Calculated properties

Formula; Symmetry; System; Functional; Remark; Result; measured
Al5P3Sb2; R3m; -; HSE06; -; "theoretical min. direct gap 1.194 eV; direction-averaged hole mass m_h (harmonic mean) 0.294 m₀"; -
Cu4Ni; C2/m; using the Cu4Al cell parameters; rev-vdW-DF2; -; electronic density of states near the Fermi level (within about 0.2 eV) 0.448 states/eV per atom; -
ZrIr5P; P4/mmm; -; PBEsol; -; bulk resistivity at room temperature 12 μΩ-cm; -
Rb2KTeF; P4/mmm; -; PBEsol; -; "frequency of the highest optical mode at Γ in the computed cell 224.6 cm^-1; E_mix (ref. Rb3TeF and K3TeF, both Pm-3m) 7.201 meV atom⁻¹"; -
Zr2MgIn; Pmmm; -; LAK; -; volume 23 Å³/atom; -
Pd3In; Pm-3m; +1.6% axial strain in the [110] direction; r²SCAN; -; "electronic density of states near the Fermi level (within about 0.2 eV) 0.722 states/eV per atom; Fermi-surface average of v_F 3.930 10⁵ m/s; energy relative to the unstrained structure 1.095 meV atom⁻¹; σ_uniaxial (tensile > 0) 1.430 GPa"; -
Y2ZnPd3; R-3m; -; HISS; -; electronic density of states near the Fermi level (within about 0.2 eV) 0.404 states/eV per atom; -
SrCaNBr; R-3m; -; DD-PBE0; -; theoretical min. direct gap 3.721 eV; -
Ge5Si2C; P3m1; -; SevenNet-0 (machine-learned potential); -; volume 19 Å³/atom; -
antiperovskite La3InO; -; pressurized to 1 GPa; MS-PBEl; -; volume 26 Å³/atom; -
SrCo2As2; I4/mmm; -; PBEsol; -; lowest Γ-point phonon frequency excluding acoustic modes (imaginary reported as negative) 118.3 cm^-1; -
Mo3Se3S2Te; P1; -; rVV10; -; "direction-averaged hole mass m_h (harmonic mean) 0.593 m₀; isotropic shear modulus μ (Hill approximation) 18.56 GPa; modulus of elasticity (Hill average) 47.62 GPa; ν (Hill average) 0.282"; -
Ca3Tl3SeS2Cl3; Cm; -1% axial strain in the [100] direction; rVV10; -; theoretical E_gap 2.4 eV; -
TiAs2O6Br2; P-3; -; LDA; -; average electron effective mass 0.99 m₀; -
MgLa2GaN; P4/mmm; -; PBEsol+SOC; doubtful: it includes the strain energy of another functional's geometry; heat of formation -0.8 eV per atom; -
LiNbO3-type ZnTiO3; R3c; -0.8% uniaxial strain along [1-100]; DD-RSH-CAM; -; theoretical min. direct gap 5.890 eV; unstrained ZnTiO3 (R-3): band gap = 3.06 eV
B3 MgTe; -; +2% axial strain in the [001] direction; HSE06; -; theoretical E_gap 3.2 eV; unstrained MgTe (F-43m): band gap = 3.6 eV
ordered BeZn0.5Hg0.5S2; P-42m; -; N12-SX; -; theoretical E_gap 3.0 eV; -
ordered ZnGe0.5Si0.5N2; I-42m; -3% axial strain in the [001] direction; r²SCAN; -; volume 11 Å³/atom; -
ordered NaAl0.5Ga0.5S2; I-4; -; MS-PBEl; -; heat of formation -1.1 eV per atom; -
SrPtP; P-6m2; -; PBEsol; -; volume 21 Å³/atom; -
ordered CGe0.5Si2.5; Pmm2; -; r²SCAN; -; "D_calc 3.237 g cm⁻³; average nearest-neighbor distance 1.936 angstrom; lattice constant a 3.470 angstrom; b lattice parameter 7.040 angstrom; c lattice constant 4.979 angstrom; mean nearest-neighbour (NN) distance of carbon for a coordination number of 4 1.974 angstrom"; -
TiMoN; P4/nmm; using the HfMoN cell parameters; SG4; -; lowest Γ-point phonon frequency excluding acoustic modes (imaginary reported as negative) 133.9 cm^-1; -
Ta2NbCN2; Pm; -; HSE06; -; lowest Γ-point phonon frequency excluding acoustic modes (imaginary reported as negative) 138.1 cm^-1; -